Task: estimate the GGA-PBE result for δ-Al3Ni2 (space group P-3m1).
Answer: mean atomic volume 13.9 A^3/atom

Task: estimate the GGA-PBE result for CoPd3GeSi3 (space group Pm).
Answer: mean atomic volume 14.6 A^3/atom

Q: What does GGA-PBE give for CuFeRh2F12 (space group P-1)?
A: The mean atomic volume is 12.9 A^3/atom.

Q: What does GGA-PBEsol give for Ta2S5 (space group Pbam)?
A: The mean atomic volume is 24.9 A^3/atom.

Task: estimate the PET-OMat-S (machine-learned potential) result for PtAu2CdZn4 (space group R-3m).
Answer: mean atomic volume 16.4 A^3/atom

Task: estimate the MACE-MPA-0+D3(BJ) (machine-learned potential) result for ZnAl2SiO6 (space group P-3m1) (at 4.5 GPa).
Answer: mean atomic volume 9.8 A^3/atom

Q: What does DFT-LDA give for Ge2SSe (space group P4/mmm)?
A: The mean atomic volume is 20.5 A^3/atom.

Task: estimate the r²SCAN result for Sr2MnO4 (space group I4/mmm).
Answer: mean atomic volume 12.8 A^3/atom
In experiments on Sr2MnO4 (I4/mmm), the volume is 12.80 Å³/atom (diffraction).

Task: estimate the DFT-LDA result for Sc2Ge2Se5 (space group P-3m1).
Answer: mean atomic volume 22.0 A^3/atom

Q: What does GGA-PBE give for Ti4Si3Ge (space group P2/m) (-1% (001) biaxial strain)?
A: The mean atomic volume is 14.9 A^3/atom.

Task: estimate the GGA-PBE result for BeCdNI (space group P3m1) (at 5 GPa).
Answer: mean atomic volume 19.5 A^3/atom

Task: estimate the DFT-LDA result for Hg2BiCl (space group R3m) (remark: doubtful: it relaxed to a cell whose proportions differ from the given one's by over 8%).
Answer: mean atomic volume 27.8 A^3/atom

Q: What does SevenNet-0 (machine-learned potential) give for InGa2AlO6 (space group R3) (+1% (0001) biaxial strain)?
A: The mean atomic volume is 10.5 A^3/atom.

Q: What does GGA-PBEsol give for NbSi2C2Sn (space group Imm2) (at 3 GPa)?
A: The mean atomic volume is 14.3 A^3/atom.

Q: What does MACE-MPA-0 (machine-learned potential) give for SnC (space group P63mc)?
A: The mean atomic volume is 16.2 A^3/atom.

Q: What does GGA-PBE give for cubic zinc indium sulfide (space group Fd-3m)?
A: The mean atomic volume is 22.6 A^3/atom.
Experimentally, it has a volume of 21.21 Å³/atom (diffraction).

Task: estimate the SevenNet-0 (machine-learned potential) result for Mg2ZnO3 (space group I4/mmm) (-0.75% (001) biaxial strain).
Answer: mean atomic volume 9.7 A^3/atom

Task: estimate the MACE-MPA-0 (machine-learned potential) result for Sc3AlGaN5 (space group Imm2).
Answer: mean atomic volume 10.6 A^3/atom

Q: What does PET-OMAD-S+D3(BJ) (machine-learned potential) give for Ga8Se7S (space group Pm)?
A: The mean atomic volume is 22.5 A^3/atom.

Task: estimate the PET-OMAD-S (machine-learned potential) result for CdSnSiGeO7 (space group P1).
Answer: mean atomic volume 12.5 A^3/atom

Q: What does SevenNet-l3i5 (machine-learned potential) give for MgMn4O8 (space group R-3m)?
A: The mean atomic volume is 11.8 A^3/atom.

Task: estimate the r²SCAN result for dicopper antimonide (space group P4/nmm) (-0.5% [110] uniaxial strain).
Answer: mean atomic volume 16.1 A^3/atom
When unstrained Cu2Sb (P4/nmm) is measured, the volume is 16.28 Å³/atom (diffraction).

Task: estimate the GGA-PBE result for TaVSi4 (space group P2).
Answer: mean atomic volume 13.8 A^3/atom

Task: estimate the GGA-PBEsol result for L12 Pt3Sn.
Answer: mean atomic volume 16.0 A^3/atom
Experiment gives it a volume of 16.00 Å³/atom (diffraction).

Task: estimate the GGA-PBEsol result for PbRu2NbO6 (space group P4/mmm).
Answer: mean atomic volume 11.5 A^3/atom

Q: What does r²SCAN give for BeAl (space group P-6m2)?
A: The mean atomic volume is 12.6 A^3/atom.

Q: What does PET-MAD-S 1.6+D3(BJ) (machine-learned potential) give for Ca3BiTaO7 (space group I4mm) (at 0.5 GPa)?
A: The mean atomic volume is 15.7 A^3/atom.

Q: What does MACE-MPA-0 (machine-learned potential) give for Ba3HfZr2O9 (space group P4/mmm)?
A: The mean atomic volume is 15.2 A^3/atom.

Q: What does GGA-PBEsol give for InGaN2 (space group P3m1)?
A: The mean atomic volume is 13.4 A^3/atom.

Q: What does PET-OMat-S (machine-learned potential) give for Co6PdNi (space group Pm) (-1.5% biaxial strain in the (001) plane)?
A: The mean atomic volume is 11.2 A^3/atom.

Task: estimate the GGA-PBE result for Mg3Zn5O8 (space group Pm).
Answer: mean atomic volume 12.9 A^3/atom

Q: What does vdW-DF-cx give for WMoP2As2 (space group Cm) (-1% [001] uniaxial strain)?
A: The mean atomic volume is 16.0 A^3/atom.